{"formula": "GeZrSi2O8", "sg": "I-4m2", "xc": "PBEsol", "volume per atom [Å3/atom]": 10.2}
{"formula": "TlGaSeTe", "sg": "P-6m2", "case": "-3% biaxial strain in the (0001) plane", "xc": "PBE+D3(BJ)", "volume per atom [Å3/atom]": 29.1}
{"formula": "Os", "sg": "P63/mmc", "case": "+2% biaxial strain in the (11-20) plane", "xc": "SevenNet-l3i5 (machine-learned potential)", "volume per atom [Å3/atom]": 14.6, "expt.": "unstrained Os (P63/mmc): volume = 13.99 Å³/atom (diffraction)"}
{"formula": "SnGeSi₂O₈", "sg": "Cmmm", "case": "(001) in-plane biaxial strain of +0.8%", "xc": "PBE", "volume per atom [Å3/atom]": 9.7}